Calculated properties

CoPt, (11-20) film, about 8 Å thick ({110} on the underlying cubic axes), with Ni for the outermost Co; DFT (LDA); net spin moment 0.93 μ_B/atom
rock-salt InAs (Fm-3m), (001) surface, 11.5 Å film; DFT (LDA); WF 4.79 eV [expt.: InAs (F-43m): work function = 4.55 eV (300 K, photoelectric emission)]
InGa₃P₂As₂ (Cm), (0 1 0) surface, 6.0 Å film; HSE06@PBE; calculated E_g (direct) 1.275 eV
PbCdTe₂ (lead cadmium telluride) (R3m), atomically thin sheet, 2 layers; DFT (LDA) (remark: doubtful); IP 5.02 eV
ordered Hf₀.₅Zr₀.₅O₂ (Pc); DFT-PBEsol; mixing energy relative to HfO₂ and ZrO₂ in the P21/c structure 0.977 meV/atom
Al3InN4 (Pm-3m), neutral O interstitial, 32-atom cell; DFT (LDA); calculated max. energy gap near E_F 2.242 eV; calculated energy gap between occupied and unoccupied states 2.242 eV
orthorhombic tridymite (SiO2) (C2221); DFT-PBE; unit-cell edge length a 5.046 angstrom; cell parameter along the b axis 8.923 angstrom; cell parameter along the c axis 8.381 angstrom; mass per unit volume 2.115 g/cm³; average nearest-neighbour interatomic distance 1.620 angstrom; minimum nearest-neighbour distance 1.616 angstrom [expt.: a = 5.034, b = 8.755, c = 8.212 Å (diffraction, on the paper's own axes), density = 2.26 g/cm³ (α-tridymite)]
Y₈BiSb₃S₆ (P6̄m2); revPBE (remark: doubtful: it includes the strain energy of another functional's geometry); mixing energy relative to Y₄Sb₂S₃ and Y₄Bi₂S₃ in the P6̄m2 structure 5.650 meV/atom
MnFe₃ intermetallic (R3̄m), (112̄0) surface, 4.8 Å film; DFT-PBEsol (remark: doubtful); average nearest-neighbour interatomic distance 2.291 angstrom; geometric slab thickness excluding atomic radii 3.299 angstrom; minimum nearest-neighbour distance 2.283 angstrom
Ta₃Al₅ intermetallic (Pmmm), neutral Ta vacancy (next to 10 Al and 2 Ta), 32-atom cell, Ta-rich; DFT-r2SCAN; formation energy E_f 1.12 eV
TaVN2 (P-6); DFT-PBE (remark: doubtful: it includes the strain energy of another functional's geometry); E_f -1.11 eV atom⁻¹
Zn₃CdSe₄O₁₂ (P1̄); DFT-PBEsol; mixing energy relative to CdSeO₃ and ZnSeO₃ in the Pnma structure 4.738 meV/atom